Simulation summary

When Ba2TiSnO6 (Pmm2) (at 12 GPa) is calculated with DFT-PBE (remark: doubtful), the hole mass (harmonic mean over directions) is 1.051 m_e.
We ran DFT-PBE on cubic BaF2 and found that its computed band gap is 6.9 eV. As measured, it has a band gap of 10.5 eV.
When Ca2TiSnO6 (Pmm2) is calculated with SevenNet-l3i5 (machine-learned potential), the volume is 13 Å³/atom.
When vanadium gallium silicide (V6GaSi) (Pm-3, No. 200) is calculated with DFT-PBE, the lattice constant a is 4.754 Å, the density is 6.235 g/cm³, the mean distance to the nearest neighbour is 2.395 Å, the shortest distance from Ga to its first shell of neighbours is 2.673 Å and the longest distance from Ga to its first shell of neighbours is 2.673 Å.
When cesium nickel iron fluoride (CsNiFeF6) (Imma, No. 74) is calculated with PBE+U, the volume is 16 Å³/atom.
We ran GW (G0W0@PBE) on CdI2-type HfS2 (strained +2.25% in shear between [1-100] and [0001]) and found that its computed band gap is 1.8 eV. Experiment gives unstrained HfS2 (1T octahedral layered, P-3m1) a band gap of 1.96 eV.
When hexagonal diamond (C) (external pressure of 4 GPa) is calculated with PBEsol+D3, the mean electron effective mass is 0.37 m_e. In experiments on C (diamond, Fd-3m) at ambient pressure, the electron mass is 0.386 m_e (single crystal, conductivity, time-resolved cyclotron resonance).
We ran DFT-PBE on AgAlSSe (Cc) (+1.5% biaxial strain in the (010) plane) and found that its hole mass (harmonic mean over directions) is 0.502 m_e, its energy relative to the unstrained cell is 2.842 meV/atom and its mean in-plane stress, positive in tension is 1.333 GPa.
When WAl4 intermetallic (Cm, No. 8) (under biaxial strain of +1% in the (010) plane, other dimensions fixed) is calculated with DFT-PBE, the mean distance to the nearest neighbour is 2.639 Å, the shortest distance from W to its first shell of neighbours is 2.571 Å and the longest distance from W to its first shell of neighbours is 2.864 Å.
We ran RPBE on Hf2SnZrSi4O16 (Immm, No. 71) ((001) plane strained biaxially by -3.6%) and found that its computed smallest direct gap is 2.435 eV.
When ordered AlSe0.75S0.25 (P3m1, No. 156) is calculated with PBE+D3(BJ), the lowest optical phonon at the zone centre (negative if imaginary) is 22.28 cm⁻¹.
We ran GFN1-xTB (tight binding) on SnSi5C6 (Cm, No. 8) (remark: without LO-TO splitting) and found that its highest zone-center phonon frequency is 798 cm-1.